First-principles data

When Ti<sub>2</sub>CB (P-3m1) is calculated with r2SCAN meta-GGA, the electrical resistivity at 300 K is 13.7 μΩ-cm. We ran DFT (PBEsol) on Ti<sub>3</sub>Mo<sub>4</sub> (R3m) and found that its electrical resistivity at 300 K is 37.2 μΩ-cm. We ran r2SCAN meta-GGA on W3Mo5 (Im-3m) and found that its electrical resistivity at 300 K is 6.2 μΩ-cm. We ran DFT (PBEsol) on NiAl (P3m1) and found that its electrical resistivity at 300 K is 16.1 μΩ-cm. Experimentally, NiAl (Pm-3m) has a resistivity of 9.8 μΩ cm (295 K). We ran r2SCAN meta-GGA on ScTiRh (P-62m) (remark: doubtful) and found that its electrical resistivity at 300 K is 168.6 μΩ-cm. We ran r2SCAN meta-GGA on HfVB<sub>2</sub> (Amm2) and found that its electrical resistivity at 300 K is 16.4 μΩ-cm. We ran DFT (PBEsol) on Ba<sub>2</sub>Al<sub>7</sub>Sn (P-4m2) and found that its electrical resistivity at 300 K is 19.4 μΩ-cm. When LaZnSi (I4<sub>1</sub>md) is calculated with r2SCAN meta-GGA, the electrical resistivity at 300 K is 158.1 μΩ-cm. We ran DFT (PBEsol) on Hf<sub>2</sub>CoZnGe<sub>2</sub> (P3m1) and found that its electrical resistivity at 300 K is 106.0 μΩ-cm. We ran r2SCAN meta-GGA on Mo<sub>5</sub>PtAl<sub>2</sub> (P-4m2) and found that its electrical resistivity at 300 K is 70.3 μΩ-cm. We ran r2SCAN meta-GGA on TiNbRu4Al2 (P4/mmm) and found that its electrical resistivity at 300 K is 20.6 μΩ-cm. We ran DFT (PBEsol) on CrB-type CaSi (-2% [100] uniaxial strain) and found that its electrical resistivity at 300 K is 28.6 μΩ-cm. Measurements on unstrained CaSi (Cmcm) find a resistivity of 282 μΩ cm (polycrystal, 273 K). When ZnAl<sub>2</sub>B<sub>6</sub> (P6/mmm) (with the lattice vectors of MgAl<sub>2</sub>B<sub>6</sub>) is calculated with DFT (PBEsol), the electrical resistivity at 300 K is 3.8 μΩ-cm. When BaSrLi (I4mm) is calculated with DFT (PBEsol), the electrical resistivity at 300 K is 49.1 μΩ-cm. We ran r2SCAN meta-GGA on TaPdIn (Cmcm) and found that its electrical resistivity at 300 K is 30.1 μΩ-cm. When ZrAgIn<sub>2</sub> (P4/mmm) is calculated with DFT (PBEsol), the electrical resistivity at 300 K is 14.6 μΩ-cm.